| Compound | Space group | Case | Theory | Remark | Result | measured |
|---|---|---|---|---|---|---|
| HgBe3Te4 | P-43m | - | SCAN+rVV10 | - | atomic volume 24.9 A^3/atom | - |
| GaIn3PSb3 | Pm | - | SevenNet-l3i5 (machine-learned potential) | - | wavenumber of the lowest-lying optical phonon at the Brillouin zone centre (negative if imaginary) 29.94 1/cm | - |
| Cu3V | P4/mmm | - | r2SCAN+SOC | - | density of states N(E) averaged over approximately EF ± 0.4 eV 0.668 states/eV per atom | - |
| boron trichloride | P6_3/m | at a pressure of 1 GPa | PBEsol+D3 | without LO-TO splitting | highest optical phonon frequency at Γ 936 1/cm | - |
| MgPd2As | Fm-3m | - | GGA-PBEsol | - | density of states N(E) averaged over approximately EF ± 0.2 eV 0.385 states/eV per atom; ⟨vF⟩ 5.739 10⁵ m/s; G_Hill 28.72 GPa; Hill Young's modulus EH 80.20 GPa; C11 146.2 GPa; C12 120.2 GPa | - |
| CdAlGaSe3Te | P1 | +3% biaxial strain in the (100) plane, other dimensions held | DFT-LDA | - | E_strain 13.56 meV/atom; average in-plane stress (tensile positive) 2.571 GPa | - |
| GaSnAgF6 | P312 | (11-20) biaxial strain, ε = -1% | HSE03 | - | calculated energy band gap 3.93 eV | - |
| KRuF6 | R-3 | - | HISS | - | wavenumber of the lowest-lying optical phonon at the Brillouin zone centre (negative if imaginary) 15.77 1/cm | - |
| SnV4Te8 | F-43m | - | r²SCAN | - | magnetic moment per atom 0.60 Bohr magnetons per atom | - |
| Ir2LuB2N | I4/mmm | - | r²SCAN | - | ρ_calc 13.64 g/cm3; mean distance to the closest neighbouring atom 1.899 Å; mean interatomic distance between lutetium and its 4 nearest neighbouring atoms 2.686 Å | - |
| Cu3Pt2 | R-3m | - | r²SCAN | - | density of states N(E) averaged over approximately EF ± 0.2 eV 0.356 states/eV per atom | - |
| ordered Mg0.5Zn0.5O | P4/nmm | at a pressure of 3 GPa | revPBE0 | - | calculated minimum direct energy gap 5.659 eV | Mg0.5Zn0.5O (alloy, P63mc): band gap 4.5 eV (film) |
| HfSrF6 | R-3m | - | r2SCAN+D3(BJ)-ATM | - | static k value 22.3 | - |
| Ba3As2O8 | R-3m | - | GGA-PBEsol | - | atomic volume 15.5 A^3/atom | volume 15.63 Å³/atom (diffraction) |
| ZnSr3O | Pm-3m | - | GGA-PBEsol | - | atomic volume 26.5 A^3/atom | - |
| NaLiTeO4 | I-4 | - | MACE-MPA-0 (machine-learned potential) | doubtful: it relaxed to a cell whose proportions differ from the given one's by over 8% | enthalpy of formation -1.55 eV per atom | - |